Computed values

Formula & Symmetry & System & expt. & Functional & Remark & Atomic volume [A^3/atom] \\
\hline
BaSb2O6 & C2/c & - & BaSb2O6 (P-31m): volume 15.59 Å³/atom (294 K, diffraction) & GGA-PBEsol & doubtful: it relaxed to a cell whose proportions differ from the given one's by over 8% & 15.4 \\
tetragonal Ag$_{5}$Li$_{3}$ & #123 & - & - & PET-MAD-S 1.6 (machine-learned potential) & - & 17.7 \\
tetragonal SiH$_{8}$ & #119 & P = 1 GPa & - & rev-vdW-DF2 & - & 9.8 \\
tetragonal Ti$_{4}$NbCo$_{5}$ & #123 & P = 8 GPa & - & GGA-PBEsol & - & 12.3 \\